LDA predicts that vacancy-compensated Gd-doped Pca2₁ HfO2, Gd on 6.25% of cation sites and vacancies on 1.56% of O sites ((001)-oriented film at 0% biaxial strain, single Hf30Gd2O63 special quasirandom structure) (remark: not checked against measurements) has a lattice constant a of 5.199 Å, a lattice constant b of 4.996 Å and a lattice constant c of 5.029 Å.
r2SCAN+rVV10 gives layered hexagonal AlN doped with 33.3 cat% Er, held flat (stress-free, Al32Er16N48 SQS supercell, one configuration) (remark: not checked against measurements) a lattice constant a of 3.507 Å and a lattice constant c of 4.522 Å.
r2SCAN+rVV10 gives vacancy-compensated Ba-doped Pca2₁ HfO2, Ba on 3.12% of cation sites and vacancies on 1.56% of O sites ((111)-oriented film at -3% biaxial strain, single Hf31BaO63 special quasirandom structure) (remark: not checked against measurements) a lattice constant a of 5.184 Å, a lattice constant b of 4.965 Å and a lattice constant c of 5.014 Å.
PBEsol predicts that L12 LuGa3 has a lattice constant a of 4.135 Å. Measurements on it find a = 4.169 Å (diffraction).
LDA predicts that polar o-HfO2 co-doped on the cation sublattice with La (3.12%) and Ta (3.12%) (stress-free, Hf30LaTaO64 SQS supercell, one configuration) (remark: not checked against measurements) has a lattice constant a of 5.194 Å, a lattice constant b of 4.997 Å and a lattice constant c of 5.015 Å.
r2SCAN+rVV10 predicts that Zn and Nb co-doped wurtzite GaN (8.33% and 4.17% of cation sites, respectively) (stress-free, Ga42Zn4Nb2N48 SQS supercell, one configuration) (remark: not checked against measurements) has a lattice constant a of 3.195 Å and a lattice constant c of 5.191 Å.
r2SCAN+rVV10 predicts that polar orthorhombic (Pca21) HfO2 with W on 6.25% of the cation sites and compensating vacancies on 3.12% of the cation sites (stress-free, one quasi-random Hf29W2O64 cell) (remark: not checked against measurements) has a lattice constant a of 5.234 Å, a lattice constant b of 4.998 Å and a lattice constant c of 5.031 Å.
PBEsol predicts that cation-anion co-doped bulk AlN in the graphite-like hexagonal phase (sheets held planar, Hf replacing 8.33% of cations and C replacing 8.33% of anions) (stress-free, Al44Hf4C4N44 SQS supercell, one configuration) (remark: not checked against measurements) has a lattice constant a of 3.345 Å and a lattice constant c of 4.237 Å.
LDA predicts that zinc blende GaN with Sc on 16.7% of the cation sites (stress-free, one quasi-random Ga40Sc8N48 cell) has a lattice constant a of 4.515 Å.
LDA predicts that perovskite-type LaScO3 ((001)-oriented film under 0% biaxial strain, Pnma phase, pseudocubic axes with a ≤ b) (remark: not checked against measurements) has a lattice constant a of 3.993 Å, a lattice constant b of 3.993 Å, a lattice constant c of 3.997 Å, a volume per formula unit of 63.71 Å³, a mean bond angle at the anions that join octahedra of 148.4 degrees and a largest deviation of a cell angle from 90° of 1.2 degrees.
r2SCAN gives wurtzite-type AlN with yttrium substituted on 8.33% of the cation sites (stress-free, Al44Y4N48 SQS supercell, one configuration) (remark: not checked against measurements) a lattice constant a of 3.170 Å and a lattice constant c of 5.028 Å.
r2SCAN predicts that NbReSi in Ima2 (axes c < a < b) has a lattice constant a of 6.947 Å, a lattice constant b of 11.572 Å and a lattice constant c of 6.703 Å. Experiment gives it a = 6.925, b = 11.671, c = 6.693 Å (orthorhombic FeSiTi-type, 300 K, Ima2 setting, powder XRD, on the paper's own axes).
PBEsol predicts that the 8-formula-unit anatase TiO2 cell containing 1 substitutional In_Ti and 1 interstitial H_i (lowest-energy ordering found, mechanically free, monoclinic Cm, ideal anatase axes chosen so that a ≤ b) (remark: not checked against measurements) has a lattice constant a of 3.768 Å, a lattice constant b of 3.827 Å, a lattice constant c of 9.831 Å and a volume per formula unit of 35.44 Å³.
r2SCAN+rVV10 gives Mg and Zr co-doped wurtzite AlN (25% and 25% of cation sites, respectively) (stress-free, Al24Mg12Zr12N48 SQS supercell, one configuration) (remark: not checked against measurements) a lattice constant a of 3.330 Å and a lattice constant c of 5.005 Å.
r2SCAN+rVV10 gives the 180° domain wall on (11-20) in wurtzite Al0.833Lu0.167N (the armchair inversion boundary, one random arrangement of 240 sites) a lattice constant a (of a single domain) of 3.207 Å and a lattice constant c (of a single domain) of 5.049 Å.
PBEsol gives wurtzite-type AlN with indium substituted on 33.3% of the cation sites (stress-free, Al32In16N48 SQS supercell, one configuration) (remark: not checked against measurements) a lattice constant a of 3.246 Å and a lattice constant c of 5.236 Å.